DFT results

[r2SCAN meta-GGA] CdAl4As4S in R3m: high-frequency dielectric constant ε_∞ (r2SCAN) = 7.67
[r2SCAN meta-GGA] NbBO4 in I4_1/amd: high-frequency dielectric constant ε_∞ (r2SCAN) = 5.47
[r2SCAN meta-GGA] In2AlN3 in Cmc2_1: high-frequency dielectric constant ε_∞ (r2SCAN) = 6.03
[r2SCAN meta-GGA] Cd3Se2S in Cc: high-frequency dielectric constant ε_∞ (r2SCAN) = 6.20
[r2SCAN meta-GGA] ZnGe3Nb2O9 in Cm: high-frequency dielectric constant ε_∞ (r2SCAN) = 5.16
[r2SCAN meta-GGA] KHg(OCN)3 in Pnma: high-frequency dielectric constant ε_∞ (r2SCAN) = 2.66
[r2SCAN meta-GGA] Cu6TaNbSe8 in F-43m: high-frequency dielectric constant ε_∞ (r2SCAN) = 6.75
[r2SCAN meta-GGA] BaYCuS3 in Cmcm: high-frequency dielectric constant ε_∞ (r2SCAN) = 6.01
[r2SCAN meta-GGA] La3B2N5 in P21/c: high-frequency dielectric constant ε_∞ (r2SCAN) = 6.92
[r2SCAN meta-GGA] Al2Ge2O7 in C2/c: high-frequency dielectric constant ε_∞ (r2SCAN) = 2.96
[r2SCAN meta-GGA] wurtsalt ZnZrN2: high-frequency dielectric constant ε_∞ (r2SCAN) = 7.94
[r2SCAN meta-GGA] Ge2N3H in Cmc21: high-frequency dielectric constant ε_∞ (r2SCAN) = 4.29
[r2SCAN meta-GGA] Zn2GaO2N in Cmc2_1: high-frequency dielectric constant ε_∞ (r2SCAN) = 4.67
[r2SCAN meta-GGA] Cu2GeTeS2 in Imm2: high-frequency dielectric constant ε_∞ (r2SCAN) = 11.92
[r2SCAN meta-GGA] pyrochlore Sc2Si2O7 in Fd-3m: high-frequency dielectric constant ε_∞ (r2SCAN) = 4.11
[r2SCAN meta-GGA] chalcopyrite AgGaS2 in I-42d: high-frequency dielectric constant ε_∞ (r2SCAN) = 6.22 [experiment: electronic permittivity 5.7 (optical reflectivity)]
[r2SCAN meta-GGA] CuHg2GaS4 in I-4: high-frequency dielectric constant ε_∞ (r2SCAN) = 10.82
[r2SCAN meta-GGA] ordered Cd0.2Zn0.8S in R3m: high-frequency dielectric constant ε_∞ (r2SCAN) = 5.48 [experiment: Cd0.2Zn0.8S (alloy): electronic permittivity 5.1 (infrared reflection)]
[r2SCAN meta-GGA] YZn3P3 in P63/mmc: high-frequency dielectric constant ε_∞ (r2SCAN) = 11.76
[r2SCAN meta-GGA] Mg2CdS3 in Fdd2: high-frequency dielectric constant ε_∞ (r2SCAN) = 4.25
[r2SCAN meta-GGA] Al7SbC32N16H32Br24 in C2: high-frequency dielectric constant ε_∞ (r2SCAN) = 3.13
[r2SCAN meta-GGA] Ba5SnMo4O18 in C2: high-frequency dielectric constant ε_∞ (r2SCAN) = 3.99